Calculated properties

According to r²SCAN, Hf2Ti5IrSi8 (Pm) (+2.4% biaxial strain in the (010) plane) has a unit-cell parameter a of 6.615 Å, a unit-cell parameter b of 3.659 Å, a c of 10.28 Å, a volumetric mass density of 6.765 g/cm^3, an average distance from each atom to its closest neighbor of 2.509 Å and a shortest bond length from Si to its first coordination sphere of 2.383 Å.
At the GGA-PBE level, Cu₄CoNiSn₂ (Amm2, no. 38) (uniaxial strain ∥ [001]: +2.4%) shows a unit-cell parameter a of 4.294 Å, a unit-cell parameter b of 5.303 Å, a c of 9.823 Å, a volumetric mass density of 9.044 g/cm^3, an average distance from each atom to its closest neighbor of 2.576 Å and a shortest bond length from Cu to its first coordination sphere of 2.517 Å.
According to GGA-PBEsol, ZrTi2N2O (I4mm) has a unit-cell parameter a of 3.092 Å, a c of 12.95 Å, a volumetric mass density of 6.198 g/cm^3, an average distance from each atom to its closest neighbor of 2.102 Å, a shortest bond length from O to its first coordination sphere of 2.131 Å and a d_max from O to its first coordination shell of 2.273 Å.
Experiment gives unstrained Ta5Si3 (hexagonal, P63/mcm) a = 7.474, c = 5.225 Å and a density of 13.06 g/cm³ (theoretical density). At the GGA-PBE level, hexagonal Ta₅Si₃ ((0001) plane strained biaxially by -1%) shows a unit-cell parameter a of 7.450 Å, a c of 5.307 Å, a volumetric mass density of 12.88 g/cm^3, an average distance from each atom to its closest neighbor of 2.596 Å, a shortest bond length from Si to its first coordination sphere of 2.580 Å and a d_max from Si to its first coordination shell of 3.070 Å.
At the GGA-PBEsol level, Sn₄GeSi₃ (R3m, no. 160) ((0001) plane strained biaxially by -0.5%) shows a unit-cell parameter a of 4.203 Å, a c of 42.37 Å, a volumetric mass density of 4.855 g/cm^3, an average distance from each atom to its closest neighbor of 2.552 Å, a shortest bond length from Ge to its first coordination sphere of 2.516 Å and a d_max from Ge to its first coordination shell of 2.647 Å.
As measured, SiO2 (C2221) has a = 5.034, b = 8.755, c = 8.212 Å (diffraction, on the paper's own axes). As measured, unstrained SiO2 (α-tridymite, C2221) has a density of 2.26 g/cm³. At the GGA-PBEsol level, orthorhombic tridymite (SiO₂) (C222₁, no. 20) (uniaxial strain ∥ [010]: +3%) shows a unit-cell parameter a of 4.997 Å, a unit-cell parameter b of 9.136 Å, a c of 8.235 Å, a volumetric mass density of 2.123 g/cm^3, an average distance from each atom to its closest neighbor of 1.616 Å and a shortest bond length from Si to its first coordination sphere of 1.611 Å.
According to PBE+D3(BJ), AlB₃N₄ (Pmm2, no. 25) (under an applied pressure of 1 GPa) has a unit-cell parameter a of 2.635 Å, a unit-cell parameter b of 6.452 Å, a c of 4.700 Å, a volumetric mass density of 2.399 g/cm^3 and an average distance from each atom to its closest neighbor of 1.498 Å.
At the GGA-PBEsol level, K₂CuLaCl₆ (Fm3̄m, no. 225) (under an applied pressure of 6 GPa) shows a unit-cell parameter a of 9.934 Å, a volumetric mass density of 3.343 g/cm^3, an average distance from each atom to its closest neighbor of 2.599 Å, a shortest bond length from Cu to its first coordination sphere of 2.333 Å, a d_max from Cu to its first coordination shell of 2.333 Å and a volumetric strain of -12.32 %.